Calculated properties

Within PBE, Mn2FeSi12 (#2) is found to have a net magnetic moment of 0.12 μB per atom.

Within PBEsol, CuGaSe2 (copper gallium diselenide) (#123) is found to have a volume of 17.8 Å³ per atom. Experiment gives CuGaSe2 (I-42d) a volume of 21.76 Å³/atom (293 K, diffraction).